DFT results

- EuIrGe3 (I4mm): vdW-DF3-opt2 formation energy -0.6 eV/atom
- CdK$_{3}$B$_{5}$O$_{10}$ (P2$_{1}$/c, No. 14): vdW-DF2 formation energy -2.5 eV/atom
- ZnSO4·7H2O (P212121): HSE06+D3 formation energy -1.2 eV/atom [measured: formation enthalpy = -3077 kJ/mol for ZnSO4(H2O)7, or -1.181 eV/atom (orthorhombic)]
- AuCu3-type Pd$_{3}$La: RPBE formation energy -0.8 eV/atom
- Pb$_{2}$Nb$_{2}$O$_{15}$Se$_{4}$ (C2/c, No. 15): r2SCAN formation energy -1.6 eV/atom
- CsNO3 (P31): revPBE (remark: it relaxed far from the starting structure) formation energy -0.9 eV/atom [measured: formation enthalpy = -118.11 kcal/mol, or -1.0244 eV/atom (298 K)]
- Rb4Ge(P2Se6)2 (Pca21): B3LYP (remark: it relaxed far from the starting structure) formation energy -0.6 eV/atom
- W$_{2}$LuKO$_{8}$ (C2/c, No. 15): SCAN formation energy -2.7 eV/atom
- monoclinic NbLaO$_{4}$: BLYP formation energy -3.3 eV/atom
- monoclinic Li$_{2}$CO$_{3}$: r2SCAN formation energy -2.0 eV/atom [measured: formation enthalpy = -1200 kJ/mol (thermochemical compilation)]
- TlAgTe2 (I-4m2): BLYP formation energy 0.0 eV/atom [measured: formation enthalpy = -62.1 kJ/mol (298 K, EMF)]
- tetragonal KHF$_{2}$: rev-vdW-DF2 formation energy -2.4 eV/atom [measured: formation enthalpy = -927.8 kJ/mol (298.15 K, evaluated thermochemical table)]
- NdB4 (P4/mbm): AM05 formation energy -0.6 eV/atom [measured: formation enthalpy = -266 kJ/mol (give or take 0.016, at 298 K)]
- Sn$_{3}$Ce (Pm$\bar{3}$m, No. 221): LDA formation energy -0.6 eV/atom [measured: formation enthalpy = -234 kJ/mol, or -0.607 eV per atom (give or take 0.021, by direct calorimetry)]
- LiCsSO$_{4}$ (Pnma, No. 62): HSE06 formation energy -2.0 eV/atom
- pyrite-type OsS2 (Pa-3): rVV10 formation energy -0.4 eV/atom [measured: formation enthalpy = -34.9 kcal/mol (298 K)]
- KSbSe$_{2}$ (P$\bar{1}$, No. 2): BLYP formation energy -0.8 eV/atom
- Au$_{2}$Ho (I4/mmm, No. 139): r²SCAN+D4 formation energy -1.0 eV/atom
- EuZn2P2 (P-3m1): r²SCAN+D4 formation energy -0.9 eV/atom
- pyrophanite (TiMnO$_{3}$) (R$\bar{3}$, No. 148): PBE+D3 (remark: D3 may have made this false) formation energy -2.5 eV/atom [measured: formation enthalpy = -1358 kJ/mol, or -2.815 eV/atom (trigonal, 298 K)]
- β-Pt$_{3}$Nb: vdW-DF3-opt2 formation energy -0.7 eV/atom
- Cu$_{2}$BaGeS$_{4}$ (P3$_{1}$21, No. 152): PBE formation energy -0.8 eV/atom
- LiGaS2 (Pna21): HSE06 formation energy -1.2 eV/atom
- Ta$_{4}$CaO$_{11}$ (P6$_{3}$22, No. 182): HSE06 formation energy -3.1 eV/atom
- Bi2MoO6 (P21/c): BLYP (remark: it relaxed far from the starting structure) formation energy -1.7 eV/atom
- VCuRb$_{2}$S$_{4}$ (Fddd, No. 70): optB88-vdW formation energy -1.2 eV/atom
- CsOH (Cmc2$_{1}$, No. 36): HSE06 formation energy -1.3 eV/atom [measured: CsOH (Cmcm): formation enthalpy = -100.2 kcal/mol, or -1.448 eV/atom (298 K)]
- GaGd$_{4}$SbS$_{9}$ (Aea2, No. 41): HSE06+D3 formation energy -1.8 eV/atom
- wurtzite MgTe: r²SCAN+rVV10 formation energy -1.0 eV/atom [measured: formation enthalpy = -208 kJ/mol, or -1.08 eV/atom (wurtzite (B4), 298 K)]
- NaCl-type CsF: rev-vdW-DF2 formation energy -2.8 eV/atom [measured: formation enthalpy = -553.4 kJ/mol (298.15 K, evaluated thermochemical data)]
- Zr$_{5}$Ge$_{3}$ (P6$_{3}$/mcm, No. 193): revTPSS formation energy -0.9 eV/atom
- rutile FeF$_{2}$ (P4$_{2}$/mnm, No. 136): vdW-DF3-opt2 formation energy -2.0 eV/atom [measured: formation enthalpy = -706 kJ/mol (298 K)]